{"compound": "InGaBiCl", "space_group": "P3m1", "method": "DFT (LDA)", "calculated Eg [eV]": 0.00}
{"compound": "SnSi4C5", "space_group": "R3m", "system": "at 6 GPa", "method": "PBE0+D3(BJ)-ATM", "calculated Eg [eV]": 2.56}
{"compound": "fcc Pd", "system": "-1% (001) biaxial strain", "method": "DFT-PBEsol", "calculated Eg [eV]": 0.00, "measured": "unstrained Pd (Fm-3m): band gap 0 eV (a metal, no gap)"}
{"compound": "ordered Mg₀.₂₅Hg₀.₂₅Zn₀.₅O", "space_group": "P3m1", "system": "[0001]–[1-100] shear strain: +4.5%", "method": "r2SCAN0", "calculated Eg [eV]": 1.91}
{"compound": "ZnGeN₂", "space_group": "R-3m", "system": "+1.5% (10-10) biaxial strain", "method": "DFT-r2SCAN", "calculated Eg [eV]": 0.96, "measured": "unstrained ZnGeN2 (Pna21): band gap 3.2 eV"}
{"compound": "LiNbO3-type LiTaO₃", "method": "HSE06@PBE", "calculated Eg [eV]": 5.65, "measured": "band gap 4.71 eV (UV absorption edge)"}
{"compound": "ScGaSb2", "space_group": "P3m1", "method": "GW (G₀W₀@PBE)", "calculated Eg [eV]": 1.05}
{"compound": "ordered W₀.₅Mo₀.₅Te₂", "space_group": "P2₁/m", "system": "[010]–[001] shear strain: +3%", "method": "DFT-PBE", "calculated Eg [eV]": 0.00}
{"compound": "ZnSiN₂", "space_group": "R-3m", "system": "-1% (0001) biaxial strain", "method": "HSE06@PBE", "calculated Eg [eV]": 3.58}
{"compound": "Ga₆PN₅", "space_group": "P31m", "system": "+1.5% (0001) biaxial strain", "method": "DFT-PBEsol", "calculated Eg [eV]": 1.22}
{"compound": "ZrO2", "space_group": "P42/mnm", "system": "on the lattice of TiO2", "method": "DFT-HSE06", "calculated Eg [eV]": 5.64, "measured": "unstrained ZrO2 (phase not stated): band gap 5.8 eV"}
{"compound": "calcite-type InBO₃", "space_group": "R-3c", "system": "-4.5% (10-10) biaxial strain", "method": "HSE06@PBE", "calculated Eg [eV]": 4.89, "measured": "unstrained InBO3 (calcite type, R-3c): band gap 5.3 eV (powder)"}